- VO in Pmmn: HSE06 theoretical band gap 3.32 eV
- cubic Cd1 Cs2 F6 Mg1 in #225: HSE06 theoretical band gap 7.22 eV
- MgZnO2 in Pna21: DD-RSH-CAM with spin-orbit coupling theoretical band gap 5.74 eV [experiment: MgZnO2 (alloy, P63mc): band gap = 4.5 eV (film)]
- delta-VO(PO₄): GW (G0W0 from r²SCAN) theoretical band gap 3.97 eV
- orthorhombic Ag1 Al1 S6 Te2 Zn6 in #31: HSE06 theoretical band gap 2.71 eV
- orthorhombic Ge2 Hf1 O6 in #60: G0W0 with spin-orbit coupling theoretical band gap 5.44 eV
- orthorhombic Ba4 Bi1 Li1 Te3 in #57: HSE06 theoretical band gap 1.62 eV
- hexagonal Na1 S7 Si1 Y3 in #173: HSE06 theoretical band gap 3.16 eV
- NaCaGd3Bi2Te2O13 in C2/m: HSE06 theoretical band gap 1.89 eV
- Ba2AgBr3 in P21/m: HSE06 theoretical band gap 1.22 eV
- CsBO2 in Pnma: HSE06 theoretical band gap 5.47 eV
- triclinic Ba4 Hf1 N4 in #2: HSE06 theoretical band gap 1.82 eV
- Li2Ba2SrCaSi2N6 in Cc: HSE06 theoretical band gap 2.74 eV
- W3Mo3Ge2Si10 in P4mm: r²SCAN theoretical band gap 0.00 eV
- Li2TaNbO4 in P-6m2: HSE06 theoretical band gap 2.24 eV
- triclinic Ag12 Ge5 Hg6 Ru1 S24 in #1: r²SCANh theoretical band gap 1.26 eV
- Hf2ZrGeO8 in I-42m: r²SCAN theoretical band gap 4.82 eV
- Zr2Ni6Rh in C2/m: r²SCAN theoretical band gap 0.00 eV
- monoclinic Ga1 In7 O12 in #15: HSE06 theoretical band gap 2.66 eV
- rhombohedral Ba3 O6 Rb1 Ta1 in #167: r²SCAN0 theoretical band gap 6.08 eV
- CaMnO2 in R-3m: HSE06 theoretical band gap 3.99 eV
- Sr4Ti4O11 in Amm2: r²SCAN theoretical band gap 0.00 eV
- AgGa5Te8 in P-42m: HSE06+D3 theoretical band gap 1.00 eV
- rhombohedral Al2 Ge1 Se4 in #166: DD-RSH-CAM with spin-orbit coupling theoretical band gap 1.73 eV
- rhombohedral Au1 Ba2 N1 in #166: HSE06 theoretical band gap 1.07 eV
- Ta6PdSb in Cmcm: PBEsol theoretical band gap 0.00 eV
- orthorhombic Ca1 Ga2 O4 in #33: HSE06 theoretical band gap 4.86 eV
- K7LiPb8O12 in P1: DD-r²SCANH with spin-orbit coupling theoretical band gap 2.57 eV
- half-Heusler ThNiSn: HSE06 theoretical band gap 0.56 eV
- orthorhombic Cr1 N4 Zn3 in #31: HSE06 theoretical band gap 2.22 eV
- rhombohedral Co1 O56 P6 Pb21 V7 in #146: HSE06 theoretical band gap 2.58 eV
- cubic Cu7 P4 Ta1 in #215: r²SCAN theoretical band gap 0.20 eV